{"formula": "GeS (germanium monosulfide)", "sg": "Fm-3m, #225", "xc": "rVV10", "ΘD (elastic) [K]": 395.8}
{"formula": "MoNiSi", "sg": "F-43m, #216", "case": "on the lattice of NbNiSi", "xc": "GGA-PBEsol", "ΘD (elastic) [K]": 344.3}
{"formula": "Ge5Si9", "sg": "R3m", "xc": "GGA-PBEsol", "ΘD (elastic) [K]": 487.7}
{"formula": "Al4P3N", "sg": "Amm2", "xc": "GFN1-xTB (tight binding)", "ΘD (elastic) [K]": 474.2}
{"formula": "SnHfO4", "sg": "Cmmm, #65", "xc": "GGA-PBE", "ΘD (elastic) [K]": 492.6}
{"formula": "beta-silicon nitride", "xc": "GGA-PBE", "ΘD (elastic) [K]": 936.2, "experiment": "Si3N4 (phase not stated): Debye temperature = 1248 K"}
{"formula": "ZrGe3O8", "sg": "Cmmm, #65", "xc": "r2SCAN+rVV10", "ΘD (elastic) [K]": 704.7}
{"formula": "TaWMo2P4", "sg": "Pmm2, #25", "xc": "GGA-PBE", "ΘD (elastic) [K]": 506.0}
{"formula": "rock-salt ZnTe", "sg": "Fm-3m", "xc": "PET-MAD-S 1.6 (machine-learned potential)", "ΘD (elastic) [K]": 249.3, "experiment": "ZnTe (zincblende, F-43m): Debye temperature = 223 K (from elastic constants, low-temperature limit)"}
{"formula": "InGaAl8Sb10", "sg": "Cm", "xc": "PET-MAD-S 1.6 (machine-learned potential)", "ΘD (elastic) [K]": 256.3}
{"formula": "ordered Si0.5Sn0.5", "sg": "P3m1, #156", "xc": "PW91", "ΘD (elastic) [K]": 318.5}
{"formula": "Al3PAs2", "sg": "I-4m2, #119", "case": "on the lattice of Ga3PAs2", "xc": "GGA-PBE", "ΘD (elastic) [K]": 424.1}
{"formula": "ordered Ga0.5Al0.5Sb", "sg": "P-4m2, #115", "xc": "GGA-PBEsol", "ΘD (elastic) [K]": 268.0}
{"formula": "ordered GaP0.8As0.2", "sg": "Cm, #8", "xc": "GFN1-xTB (tight binding)", "ΘD (elastic) [K]": 356.6}
{"formula": "NaBiO3", "sg": "R3c", "case": "started as R3c", "xc": "SevenNet-0 (machine-learned potential)", "ΘD (elastic) [K]": 367.7}
{"formula": "ordered Ga0.5Al0.5P", "sg": "R3m, #160", "xc": "GGA-PBEsol", "ΘD (elastic) [K]": 471.5}
{"formula": "InAl2Sb3", "sg": "P3m1", "xc": "r²SCAN", "ΘD (elastic) [K]": 258.9}
{"formula": "B2Al3P2As3", "sg": "Imm2, #44", "xc": "PET-MAD-S 1.6 (machine-learned potential)", "ΘD (elastic) [K]": 522.9}
{"formula": "Ag2CuIn", "sg": "Pmm2, #25", "xc": "GGA-PBEsol", "ΘD (elastic) [K]": 216.4}
{"formula": "Pt5S4", "sg": "P21/c", "xc": "GFN1-xTB (tight binding)", "ΘD (elastic) [K]": 244.3}
{"formula": "ordered Ga0.5Al0.5BN2", "sg": "R3m, #160", "xc": "GGA-PBEsol", "ΘD (elastic) [K]": 916.1}
{"formula": "Ta2Cu", "sg": "P4/mmm, #123", "xc": "GGA-PBEsol", "ΘD (elastic) [K]": 255.5}
{"formula": "M-YTaO4", "sg": "C2/c", "xc": "GGA-PBE", "ΘD (elastic) [K]": 432.7}
{"formula": "BaSnS2", "sg": "R-3m, #166", "xc": "GGA-PBE", "ΘD (elastic) [K]": 254.4, "experiment": "BaSnS2 (monoclinic, P21/c): Debye temperature = 198 K (powder, calorimetric, heat capacity)"}